* tetragonal YSi₂, Sc replacing Y (Sc_Y), 1 of 10 replaced: HSE06 DOS within ~0.4 eV of EF 0.332 states/eV per atom
* Al₇Ta₆ (R3̄m, no. 166): EAM (force field) (remark: without LO-TO splitting) highest Γ-point phonon frequency 415 cm-1
* (110)-oriented AgRh₂Sc₃ surface (P4/mmm, no. 123), d_slab = 9.0 Å: HSE06 calculated energy gap 0.00 eV
* Zr17ZnO18 (R3): r2SCAN+SOC DOS within ~0.4 eV of EF 0.245 states/eV per atom
* GaHg₂CuSe₄ (Fmm2, no. 42): r²SCAN cell length a 8.250 angstrom, b-axis lattice constant 8.253 angstrom, cell parameter along the c axis 12.00 angstrom, theoretical density 6.913 g/cm^3, mean nearest-neighbor separation 2.493 angstrom, average distance from Hg to its 4 nearest neighbors 2.673 angstrom
* AlMo₂W (Fm3̄m, no. 225), neutral Al monovacancy (V_Al), supercell of 32 atoms: LDA DOS within ~0.4 eV of EF 0.856 states/eV per atom
* UFe4Sn2 (P42/mnm): PBEsol (remark: doubtful) total magnetic moment per atom 0.82 Bohr magnetons per atom
* (101)-oriented Hf₅Te₄ surface (I4/m, no. 87), d_slab = 14.1 Å: HSE06 (remark: doubtful: it includes the strain energy of another functional's geometry) surface energy 1.19 J m-2
* RuCo2Al, (110) film, about 8 Å thick, with Ti for the outermost Al: PBEsol DOS within ~0.2 eV of EF 0.742 states/eV per atom, degree of spin polarisation around EF -17.74 %, max. atomic spin moment ms 1.479 μ_B
* Zn₂BeSTe₂ (P6₃mc, no. 186): PBEsol calculated energy gap 0.51 eV
* (112̄0)-oriented Zn₂MgO₃ surface (P3̄m1, no. 164), d_slab = 9.0 Å: PBEsol surface energy 1.79 J m-2
* GaAlFe₄Cr₂ (P4̄m2, no. 115): PBEsol+DMFT largest local d moment surviving at long times in the paramagnet 2.236 μ_B, highest instantaneous on-site magnetic moment of the d electrons 2.705 μ_B
* Sn₂CdPbS₄ (Pm, no. 6), two-dimensional (2D) nanosheet, 2-layer slab: r2SCAN+rVV10 (remark: doubtful) E_vac − E_VBM 2.98 eV
* IrCa₄O₆ (R3̄c, no. 167): N12-SX calculated maximum bandgap in the neighbourhood of the Fermi energy 2.861 eV, calculated gap between the highest occupied and lowest unoccupied levels 0.958 eV, max. atomic spin moment ms 0.704 μ_B [observed: ordered moment 0.42 μB (for Ir, taking the moments' arrangement from a calculation, at 4 K, by neutron diffraction, on a powder)]
* (001)-oriented RhNb surface (P2₁/m, no. 11), d_slab = 9.7 Å: PBEsol surface energy 2.41 J m-2
* TiS₂I₂, Cl replacing S (Cl_S) (site 1 of 2) in a sheet, 1 of 12 replaced: optPBE-vdW (remark: doubtful: it includes the strain energy of another functional's geometry) energy of substitution 0.27 eV
* (110)-oriented InZn₂Mg₃ surface (P4/mmm, no. 123), d_slab = 6.9 Å: PBEsol+D3 (remark: doubtful: it includes the strain energy of another functional's geometry) surface energy 1.12 J m-2
* (110)-oriented Ru₃NbTi₂ surface (P4/mmm, no. 123), d_slab = 8.7 Å: r²SCAN E_vac − EF 4.54 eV
* AlZr₃N (Cmcm, no. 63), S replacing N (S_N), 1 of 6 replaced: HSE06 DOS within ~0.4 eV of EF 0.403 states/eV per atom
* InBa₅Si₂ (Fmmm, no. 69), Cd replacing In (Cd_In), 1 of 4 replaced: r2SCAN+SOC energy of substitution 0.69 eV
* CaZnAl (Imm2), (100) surface, 4.5 Å film: r2SCAN+D4 calculated energy gap 0.00 eV
* Mg₂SiO₄ (Cmc2₁, no. 36), B replacing Si (B_Si), 1 of 6 replaced: DD-RSH-CAM calculated gap between the highest occupied and lowest unoccupied levels 5.821 eV, cell spin magnetic moment 1 μ_B, max. atomic spin moment ms 0.684 μ_B
* (010)-oriented ordered InAs₀.₂Sb₀.₈ surface (Imm2, no. 44), d_slab = 11.4 Å: PET-OMat-S+D3(BJ) (machine-learned potential) surface energy 0.56 J m-2
* InSb3Se6 (P21/m), (010) surface, 8.2 Å film: HSEsol calculated minimum direct band gap 1.657 eV